First-principles data

Q: What does r²SCAN+U give for orthorhombic CuMo3O10·H2O (#62)?
A: The H 1s electron count per atom (filled states) is 0.3 and the occupied H 1s band center relative to the valence band maximum is -6.94 eV.

Task: estimate the r2SCAN meta-GGA result for Li3Pm2YS6 (C2/m).
Answer: electron density-of-states effective mass 1.2 m₀, effective conduction band density of states (300 K) 3.3e+19 per cm³, CB1–CB2 separation 0.54 eV, hole mass 0.97 m₀, effective hole mass for density of states calculations 2.3 m₀ and VB effective density of states at 300 K 8.9e+19 per cm³

Task: estimate the r2SCAN meta-GGA result for orthorhombic Ba2Pd5Au5 intermetallic (#47).
Answer: Ba 5p electron count per atom (filled states) 6.0, normalized first moment of the occupied Ba 5p projected density of states about EF -13.22 eV, Pd 4d electron count per atom (filled states) 9.5, normalized first moment of the occupied Pd 4d projected density of states about EF -2.05 eV, Au 5d electron count per atom (filled states) 9.8 and normalized first moment of the occupied Au 5d projected density of states about EF -4.12 eV

Task: estimate the r²SCAN+rVV10 result for rhombohedral H3OCl (#160).
Answer: ΔEf -0.97 eV per atom

Task: estimate the r2SCAN meta-GGA result for MnRu3 (P63/mmc).
Answer: average interband contribution to Im(ε) in the 800–2500 nm range 54

Q: What does r2SCAN meta-GGA give for tetragonal YPd6Zn intermetallic (#123) (remark: metallic, and in good metals electrons carry most of the heat)?
A: The κe (Wiedemann–Franz, 300 K) is 27 W/m-K, the Pugh ratio (K/G) is 3.73, the longitudinal acoustic velocity is 4.43 km s⁻¹, the transverse sound velocity is 1.97 km s⁻¹, the mean sound velocity vm is 2.22 km s⁻¹, the Debye temperature θD is 263 K and the minimum lattice thermal conductivity is 0.74 W/m-K.

Task: estimate the r2SCAN meta-GGA result for monoclinic tantalum niobium oxide TaNbO4 (#13).
Answer: resistivity–mean free path product along the worst axis 136 ×10⁻¹⁶ Ω m²

Task: estimate the r2SCAN meta-GGA result for tetragonal platinum cadmium germanide Pt5CdGe (#123).
Answer: Ge 4p electron count per atom (filled states) 2.8 and normalized first moment of the occupied Ge 4p projected density of states about EF -4.66 eV

Q: What does r2SCAN meta-GGA give for orthorhombic CaCoGa4 intermetallic (#51)?
A: The average interband contribution to Im(ε) in the 800–2500 nm range is 22.

In the lab, BaEr2CuO5 (Pnma) shows a volume of 13.40 Å³/atom (diffraction).
Task: estimate the r²SCAN+U result for orthorhombic barium erbium copper oxide BaEr2CuO5 (#62).
Answer: average volume per atom 13.3 Å^3/atom

Q: What does r2SCAN meta-GGA give for UNi4Sn (F-43m)?
A: The interband ε2 at 0.5 eV is 70, the interband ε2 at 0.75 eV is 41, the interband ε2 at 1 eV is 37, the interband ε2 at 1.25 eV is 33, the interband ε2 at 1.5 eV is 29 and the interband ε2 at 2 eV is 24.

Q: What does HSE06 hybrid DFT give for Na2AmO2(BO3) (Cmcm)?
A: The computed band-gap energy is 2.54 eV.